Simulation summary

- CoZnTe2 [P-4m2]: WC maximum site-projected spin moment 1.756 μ_B
- In₂TeS [Fmmm]: PET-MAD-S 1.6 (machine-learned potential) (remark: without LO-TO splitting) maximum zone-center phonon frequency (no LO-TO splitting) 309 cm-1
- Sr₂HfPbO₆ [Pmm2]: PBE0 calculated minimum vertical band gap 3.350 eV
- diamond-cubic Ge [Fd-3m], at 1.5 GPa: LDA V/N 21.7 Å3/atom [experiment: Ge (Fd-3m) at ambient pressure: volume 22.63 Å³/atom (298 K, diffraction)]
- MgCuO₂ [P3m1], P3m1 order with 38% unlike pairs: LDA (remark: doubtful) ΔH_f -1.83 eV per atom
- MgZnO₂ [P3m1], -1% uniaxial strain along [1-100]: GW (G0W0@LDA) calculated minimum vertical band gap 3.633 eV [experiment: MgZnO2 (alloy, P63mc): band gap 4.5 eV (film)]
- Ag₂Cu₃InSn₂ [Pm]: r²SCAN V/N 18.0 Å3/atom
- WMoO₆ [Pmm2]: SevenNet-l3i5 (machine-learned potential) (remark: without LO-TO splitting) maximum zone-center phonon frequency (no LO-TO splitting) 925 cm-1
- CuBiF4 [R-3m]: TPSS V/N 14.3 Å3/atom
- Pb₂SSe, two-dimensional crystal, +2% biaxial strain in its plane: HSE (remark: doubtful) IP 4.82 eV
- ScInN₂ [C2/m], +1% biaxial strain in the (001) plane: PET-MAD-S 1.6 (machine-learned potential) V/N 12.1 Å3/atom
- magnesite (MgCO₃), at 5 GPa: MACE-MPA-0 (machine-learned potential) V/N 9.3 Å3/atom [experiment: MgCO3 (R-3c) at ambient pressure: volume 9.29 Å³/atom (diffraction)]
- hcp Zn [P63/mmc]: vdW-DF-C09 density of electronic states g(E) within roughly 0.2 eV on either side of the Fermi level 0.169 states/eV per atom, average band velocity magnitude at E_F 14.19 10⁵ m/s
- cuprite (Cu₂O): r²SCAN+rVV10 V/N 12.7 Å3/atom [experiment: volume 12.97 Å³/atom (diffraction)]
- P₂Pd [I4/mmm]: PBE+D3(BJ) ΔH_f 0.14 eV per atom
- Mg₆AuAg [I4/mmm]: PBE+D4 (remark: doubtful: it includes the strain energy of another functional's geometry) energy difference ΔE with respect to the P4/mmm arrangement having 33% dissimilar-atom pairs 2.816 meV/atom
- Sn4Ge3 [C2/m], -1.2% biaxial strain in the (010) plane: GGA-PBE V/N 25.2 Å3/atom
- MgZn₂O₃ [P3m1], P3m1 order with 33% unlike pairs: MACE-MPA-0+D3(BJ) (machine-learned potential) V/N 12.0 Å3/atom
- CsW₃O₉ [P6/mmm], +1% uniaxial strain along [0001], other dimensions held: GGA-PBEsol density of electronic states g(E) within roughly 0.4 eV on either side of the Fermi level 0.121 states/eV per atom, energy relative to the unstrained structure 2.210 meV/atom, σ (uniaxial, tension positive) 5.396 GPa
- MoSbI [P-6m2], on the lattice of MoAsI: LDA calculated band-gap energy 0.00 eV
- BaSnZr₂O₆ [P4/mmm], at 8 GPa: HSE06@PBE calculated band-gap energy 4.26 eV
- SnSSe [P6₃mc], +1.6% biaxial strain in the (0001) plane, other dimensions held: GW (G0W0@PBE) calculated minimum vertical band gap 1.510 eV
- YLuAl₂O₆ [P-3m1], +1.6% biaxial strain in the (0001) plane, other dimensions held: GGA-PBE average nearest-neighbour interatomic distance 1.956 angstrom, shortest Lu nearest-neighbour distance 2.248 angstrom, longest Lu–neighbour distance in the first coordination sphere 2.248 angstrom
- Mg₃H₄O₅ [P-3m1], +1.6% uniaxial strain along [1-100]: PBE+D3(BJ) average electron effective mass 0.42 m0
- NiCo₂B [Pnma]: GGA-PBEsol density ρ 8.603 g cm⁻³, average nearest-neighbour interatomic distance 2.013 angstrom, unit-cell parameter a 5.154 angstrom, b 6.528 angstrom, lattice constant c 4.299 angstrom, average distance from the Ni site to its 2 nearest neighbors 2.017 angstrom
- TaNbSeSTe2 [P3m1]: LDA density of electronic states g(E) within roughly 0.4 eV on either side of the Fermi level 0.745 states/eV per atom
- FePI [Pmn2₁], +2% uniaxial strain along [010]: revPBE (remark: without LO-TO splitting) maximum zone-center phonon frequency (no LO-TO splitting) 393 cm-1
- Pb₂CdS₂Se [P3m1]: HSE calculated band-gap energy 1.16 eV
- Ge3C [P63mc]: r²SCAN ΔH_f 0.56 eV per atom
- La2ZnVO6 [R-3]: r²SCAN maximum site-projected spin moment 0.950 μ_B
- TiHf₂NbO₈ [P2], +0.75% uniaxial strain along [010]: vdW-DF-cx calculated band-gap energy 0.00 eV
- Pb₂HfZrO₆ [I4mm], +1% biaxial strain in the (110) plane: r²SCAN perpendicular strain ε_⊥ along the (110) normal -0.652 %